## ZrIr intermetallic (space group Pm$\bar{3}$m, No. 221)
AM05 results
net magnetic moment μ: 0.00 μ_B/atom

## sulvanite Cu3NbS4 (space group P-43m)
optB88-vdW results
calculated bandgap: 1.64 eV

## SmAlO3 (space group Pnma)
PBE+D3 results
remark: of the electrons alone, at long wavelengths
index of refraction (n): 2.09
linear birefringence: 0.0425

## 1T-HfTe2 (space group P-3m1)
rev-vdW-DF2 results
formation energy per atom: -0.81 eV per atom

## cesium cerium cadmium selenide (CsCeCdSe$_{3}$) (space group Cmcm, No. 63), after r2SCAN+rVV10 structural relaxation
PBE0 results
calculated direct gap E$_{g}$^dir: 3.77 eV
measured: band gap 2.4 eV (orthorhombic)

## SrFe2As2 (space group I4/mmm)
AM05 results
net magnetic moment μ: 0.00 μ_B/atom

## Ba3Bi2TeO9 (space group P-3c1)
hybrid DFT (HSE06) results
V/N: 16.4 Å^3/atom
measured: volume 16.41 Å³/atom (diffraction)

## bcc K
HSEsol results
bulk modulus B$_{0}$: 4 GPa
measured: bulk modulus 3.3 GPa (bcc)